DFT results

| formula | symmetry | system | experimental value | method | remark | largest spin moment on one atom [μB] |
|---|---|---|---|---|---|---|
| NiMnCl₂Br₂ | C2/m | - | - | DFT (LDA) | - | 4.476 |
| ScAlO3 perovskite | Pnma | As substituting for O (site 1 of 2), 4.17% As | - | DFT (r2SCAN) | - | 0.336 |
| CoTiLiNaO₄ | Cm | - | - | DFT-PBEsol | - | 2.512 |
| hexagonal gadolinium chloride | - | - | - | LAK | - | 6.717 |
| manganese aluminate | I4₁/amd | - | MnAl2O4 (spinel, Fd-3m): ordered moment = 3.7 μB (for Mn, neutron diffraction) | DFT-PBE | - | 3.865 |
| germanium dioxide | C2/m | substitutional vanadium impurity at the Ge site (5-fold site), 1 in 12 | - | DFT-PBE | doubtful | 0.647 |
| ordered In₀.₅Ga₀.₅S | Pmn2₁ | neutral V_Ga, 32-atom cell | - | mBJ | - | 0.378 |
| TiMgCs₂Br₆ | P3̄m1 | - | - | optB88-vdW | - | 1.639 |
| gadolinium oxide(0001) slab | R3̄c | 10.1 Å film | - | DFT-PBEsol | - | 6.781 |
| pyrochroite H₂MnO₂ | P3̄m1 | free-standing 2D crystal, 1 layer | - | hybrid DFT (HSE06) | not the ground state | 4.608 |
| NbNiO₄(001) slab | P2/c | 9.9 Å film | - | DFT (r2SCAN) | - | 0.856 |
| Mn2SeSO8 | Amm2 | - | - | DFT (LDA) | - | 4.287 |
| Sn₄VS₅Se₅ | Cm | - | - | PBE+D3(BJ) | - | 1.057 |
| Zr₃Rb₂OF₁₂ | R3̄m | neutral V_Rb (site 3 of 3), 36-atom cell | - | DFT-PBEsol | - | 0.363 |
| Nb4CrN5 | I4/mmm | (001) surface, 11.0 Å film | - | HSE03 | not the ground state | 2.576 |
| rhombohedral chromium tribromide | - | free-standing 2D crystal, 1 layer | - | r²SCAN+rVV10 | - | 3.042 |
| iron | Fm3̄m | - | Fe (fcc, Fm-3m): ordered moment = 0.7 μB (for Fe, metastable fcc phase) | DFT-PBE | doubtful | 1.054 |
| NiTiCl6 | R3 | sheet, 2 layers | - | DFT-PBE | - | 1.449 |
| EuPb3Te4 | Pm-3m | - | - | revPBE | - | 7.016 |
| ErCsSe₃S | Aem2 | - | - | HSE06+D3(BJ)-ATM | not the ground state | 2.997 |
| chromium monotelluride | - | film with its surfaces parallel to the (101̄0) planes, about 10 Å thick, with S for the outermost Te | - | hybrid DFT (HSE06) | - | 3.959 |
| Fe₂SrP₄O₁₄ | P1̄ | - | - | BLYP | not the ground state | 4.032 |
| ordered Mg₀.₂₅Zn₀.₇₅S | Pmm2 | P_S (next to 2 Mg and 2 Zn), under +3% of biaxial strain in the (001) plane, 6.25% P | - | RPBE | - | 0.616 |
| GeCu₂O₄ | Fddd | - | GeCu2O4 (I41/amd): ordered moment = 0.89 μB (for Cu, 2 K, neutron powder diffraction) | PBE+D3 | - | 0.683 |